magnesium oxide [Fm-3m, cubic] by PBE -> ρ_calc 3.48 g/cm^3, energy relative to competing phases -1426 meV atom⁻¹, cohesive energy Ec 4.99 eV per atom; vs lab value: density 3.58 g/cm³ (magnesia), cohesive energy 5.2 eV per atom (with the zero-point energy taken out)
KHg4Sb3 [R-3m, rhombohedral] by r²SCAN -> ρ_calc 7.65 g/cm^3, energy relative to competing phases 94 meV atom⁻¹, cohesive energy Ec 1.38 eV per atom, density of states at the Fermi level 0.175 per eV per atom
Ba5Bi2O6I4 [C2/m, monoclinic] by r2SCAN+rVV10 -> ρ_calc 5.12 g/cm^3, energy relative to competing phases 87 meV atom⁻¹, cohesive energy Ec 4.51 eV per atom
Sr3ZnTiN4 [P4/nmm] by r²SCAN -> ρ_calc 4.69 g/cm^3, energy relative to competing phases 1 meV atom⁻¹, cohesive energy Ec 4.53 eV per atom
pyrite-type platinum dioxide by r²SCAN -> ρ_calc 12.67 g/cm^3, energy relative to competing phases 53 meV atom⁻¹, cohesive energy Ec 4.36 eV per atom; vs lab value: PtO2 (phase not stated): density 10200 kg/m³ (298 K)
DyRh2Si2 [I4/mmm, tetragonal] by PBE -> ρ_calc 8.58 g/cm^3, energy relative to competing phases -90 meV atom⁻¹, density of states at the Fermi level 0.47 per eV per atom
tetragonal double perovskite barium holmium tantalate by r²SCAN -> ρ_calc 7.94 g/cm^3, energy relative to competing phases -89 meV atom⁻¹
NaCa2IO6 [P21/c] by r²SCAN -> ρ_calc 4.30 g/cm^3, energy relative to competing phases -37 meV atom⁻¹, cohesive energy Ec 4.35 eV per atom